{"formula": "BaSr", "sg": "Cmmm", "xc": "r²SCAN", "volume per atom [Å³/atom]": 60}
{"formula": "AgZnPO4", "sg": "P21/c, #14", "experiment": "volume 14.08 Å³/atom (296 K, diffraction)", "xc": "r²SCAN", "volume per atom [Å³/atom]": 14}
{"formula": "yttrium gallium aluminum silicide (Y5GaAl2Si7)", "sg": "I41, #80", "xc": "r²SCAN", "volume per atom [Å³/atom]": 20}
{"formula": "TlZnMoO4(OH)", "sg": "C2/m, #12", "xc": "r²SCAN+rVV10", "volume per atom [Å³/atom]": 16}
{"formula": "lithium scandium oxide (Li2Sc3O5)", "sg": "C2/m, #12", "xc": "r²SCAN", "volume per atom [Å³/atom]": 10}
{"formula": "PbICl", "sg": "P4/nmm, #129", "xc": "rev-vdW-DF2", "volume per atom [Å³/atom]": 31}
{"formula": "nickel tin bismuth sulfide (Ni3SnBiS2)", "sg": "R-3m, #166", "xc": "r²SCAN", "volume per atom [Å³/atom]": 17}
{"formula": "cesium silver bromide (CsAgBr2)", "sg": "Cmcm, #63", "experiment": "volume 33.86 Å³/atom (diffraction)", "xc": "r²SCAN+rVV10", "volume per atom [Å³/atom]": 33}
{"formula": "beta-GaO(OH)", "experiment": "GaO(OH) (Pnma): volume 8.22 Å³/atom (293 K, diffraction)", "xc": "r²SCAN", "volume per atom [Å³/atom]": 8}
{"formula": "YOs2B2", "sg": "Fddd", "xc": "r²SCAN", "volume per atom [Å³/atom]": 15}
{"formula": "K2Ge3O7", "sg": "Cmc21, #36", "xc": "r²SCAN+rVV10", "volume per atom [Å³/atom]": 17}
{"formula": "ScRh6P4", "sg": "P-6m2", "xc": "PBE", "volume per atom [Å³/atom]": 14}
{"formula": "lithium titanium oxide (LiTiO2)", "sg": "Fddd, #70", "xc": "r²SCAN+U", "volume per atom [Å³/atom]": 9}
{"formula": "BaAl2", "sg": "Fd-3m", "xc": "BEEF-vdW", "volume per atom [Å³/atom]": 26}
{"formula": "LaScSe3", "sg": "Cmcm", "xc": "r²SCAN+D4", "volume per atom [Å³/atom]": 25}
{"formula": "lithium copper hafnium sulfide (LiCuHfS3)", "sg": "Cmc21, #36", "xc": "r²SCAN", "volume per atom [Å³/atom]": 18}
{"formula": "Ho4O5Cl2", "sg": "R-3m", "xc": "r²SCAN+D4", "volume per atom [Å³/atom]": 16}
{"formula": "Ac3Si3F2", "sg": "Cmcm, #63", "xc": "r²SCAN+rVV10", "volume per atom [Å³/atom]": 23}
{"formula": "NaLi2Sb", "sg": "Fm-3m", "xc": "r²SCAN+rVV10", "volume per atom [Å³/atom]": 19}
{"formula": "sodium protactinium oxide (NaPaO3)", "sg": "R-3, #148", "xc": "r²SCAN", "volume per atom [Å³/atom]": 16}
{"formula": "CaPbPoTe", "sg": "P4/mmm, #123", "xc": "r²SCAN+rVV10", "volume per atom [Å³/atom]": 34}
{"formula": "BaCuZn2 intermetallic", "sg": "R-3m, #166", "xc": "r²SCAN", "volume per atom [Å³/atom]": 23}
{"formula": "actinium tantalum oxide (AcTaO4)", "sg": "Cmc21, #36", "case": "non-spin-polarized", "xc": "r²SCAN", "volume per atom [Å³/atom]": 14}
{"formula": "Na3VSeS3", "sg": "Cc, #9", "xc": "r²SCAN", "volume per atom [Å³/atom]": 23}
{"formula": "hafnium zirconium tin nitride (Hf2ZrSnN)", "sg": "Cmcm, #63", "xc": "r²SCAN", "volume per atom [Å³/atom]": 18}
{"formula": "Na5(HPO4)(PO4)", "sg": "Pmn21", "xc": "r²SCAN", "volume per atom [Å³/atom]": 13}
{"formula": "calcium thorium sulfide (Ca2ThS3)", "sg": "C2/m, #12", "xc": "r²SCAN", "volume per atom [Å³/atom]": 23}
{"formula": "ZrZnGa", "sg": "P4/nmm", "xc": "r²SCAN", "volume per atom [Å³/atom]": 17}
{"formula": "La2AsH3", "sg": "P-3m1, #164", "xc": "r²SCAN", "volume per atom [Å³/atom]": 17}
{"formula": "LiZnIn intermetallic", "sg": "P-6m2, #187", "xc": "PBEsol", "volume per atom [Å³/atom]": 18}
{"formula": "calcium aluminum silicide (CaAl2Si2)", "sg": "P-3m1, #164", "experiment": "volume 21.11 Å³/atom (diffraction)", "xc": "r²SCAN", "volume per atom [Å³/atom]": 21}
{"formula": "LiBeSb", "sg": "P63mc", "experiment": "volume 16.78 Å³/atom (diffraction)", "xc": "PBEsol", "volume per atom [Å³/atom]": 16}